monoclinic aluminium chloride (C2/m), 2D sheet, 2L by PBE+D4 → E$_{vac}$ − E$_{VBM}$ 7.92 eV
tetragonal aluminum gallium nitride (Al$_{2}$GaN$_{3}$) (I4/mmm), O$_{N}$ center (next to 2 Al and 4 Ga), 1 of 15 replaced by LDA (remark: doubtful: it includes the strain energy of another functional's geometry) → substitution energy E$_{sub}$ -0.81 eV
tetragonal NbSiAs(100) (P4/nmm), 13.9 Å slab by PBEsol → surface energy σ 2.08 J/m²
monoclinic Ga$_{6}$P$_{5}$As (Cm), Si$_{Ga}$ center (site 5 of 6), 1 of 18 replaced by PBE → calculated width of the largest electronic gap close to E$_{F}$ 0.547 eV, calculated energy gap between occupied and unoccupied states 0.000 eV
Ga2B2SbP3 (Fmm2) by PBE → average distance between Sb and its 4 nearest neighbours 2.438 Å
orthorhombic In$_{3}$NAs$_{2}$(100) (Imm2), 6.0 Å slab by PBE → electron affinity 4.29 eV
tetragonal InB$_{2}$P$_{2}$As (I-4m2), C$_{P}$ center, 1 of 10 replaced by WC (remark: doubtful: it includes the strain energy of another functional's geometry) → substitution energy E$_{sub}$ 1.40 eV
Pd2IrNiSi8 (P2/m) by r2SCAN → DOS within ~0.4 eV of E$_{F}$ 0.214 states/eV per atom
NaTl-type LiCd(111), 15.3 Å slab by rSCAN → work function 3.98 eV
monoclinic SnSSe (P2$_{1}$/m), 2D sheet, 2L by PBE+D3(BJ) → electron affinity 5.24 eV
Zn4Te3Se (P-43m) by Stillinger-Weber (force field) → incompressibility 64 GPa
trigonal TaNbCN (P3m1) by PET-OMat-S (machine-learned potential) → Hill shear modulus 182.0 GPa, Young's modulus E in the Hill approximation 454.5 GPa, c$_{11}$ 536.6 GPa, c$_{12}$ 172.0 GPa, c$_{13}$ 149.7 GPa, c$_{33}$ 716.1 GPa
GeBiSbTe₂Se₂, two-dimensional structure by PW91 (remark: doubtful: it includes the strain energy of another functional's geometry) → alloy formation energy referenced to the corresponding GeBiSbTe$_{4}$ and GeBiSbSe$_{4}$ sheets 19.03 meV per atom
monoclinic zinc cadmium aluminum selenide (ZnCdAl$_{4}$Se$_{8}$) (C2) by PBEsol+D3 → effective mass of electrons 0.20 m_e
Pb2SeTe (R-3m), (11-20) surface, 9.0 Å film by LDA → calculated E$_{g}$ (direct) 1.012 eV; vs observed: bulk PbSe0.5Te0.5 (alloy, Fm-3m): band gap 0.3 eV (300 K, optical gap)
CuCdHfSnO6 (R3) by PBEsol → formation energy per atom -1.84 eV atom⁻¹